Computed values

PbSnS3 in C2/m / HSE06 (remark: without LO-TO splitting) / highest zone-center phonon: 355 cm⁻¹
InAlP2 in P-4m2, +1.5% biaxial strain in the (100) plane / r2SCAN / calculated smallest direct gap: 1.655 eV; vs measured: In0.5Al0.5P (zincblende random alloy, F-43m): smallest direct gap 2.6 eV (film, low-temperature optical absorption)
Cr2S3Se in P3m1 / LDA (remark: without LO-TO splitting) / highest zone-center phonon: 525 cm⁻¹
W3MoCo2 in Fmm2, on the lattice of Nb3MoCo2 / rSCAN / density of states within about 0.2 eV of the Fermi level: 0.940 states/eV per atom